{"formula": "Sr2GeN2F2", "sg": "P-3m1", "xc": "GGA-PBEsol", "average volume per atom [Å3/atom]": 18.4}
{"formula": "PbTaO3", "sg": "Pm-3m", "xc": "GGA-PBEsol", "remark": "without LO-TO splitting", "highest-frequency Γ mode without LO–TO splitting [cm-1]": 557}
{"formula": "Hf3ZrSb2", "sg": "C2/m", "xc": "r²SCAN", "density of states within about 0.4 eV of the Fermi energy [states/eV per atom]": 0.584, "mixing energy relative to Zr2Sb and Hf2Sb in the I4/mmm structure [meV per atom]": 15.10}
{"formula": "Ca2SiTe4", "sg": "I-42m", "xc": "PET-MAD-S 1.6+D3(BJ) (machine-learned potential)", "enthalpy of formation [eV/atom]": -0.92}
{"formula": "CoSn2", "sg": "I4/mcm", "case": "-1.2% [100] uniaxial strain", "xc": "r2SCAN+SOC", "average volume per atom [Å3/atom]": 17.9, "measured": "unstrained CoSn2 (I4/mcm): volume 18.42 Å³/atom (diffraction)"}
{"formula": "Mg2ScWO6", "sg": "C2/m", "xc": "r2SCAN+D3(BJ)-ATM", "density of states within about 0.4 eV of the Fermi energy [states/eV per atom]": 0.399}
{"formula": "ScO2", "sg": "P-1", "case": "+2% [001] uniaxial strain", "xc": "r2SCAN+D3(BJ)", "average volume per atom [Å3/atom]": 10.9}
{"formula": "Ta3CN2", "sg": "Amm2", "xc": "PET-OMat-S (machine-learned potential)", "enthalpy of formation [eV/atom]": -0.91}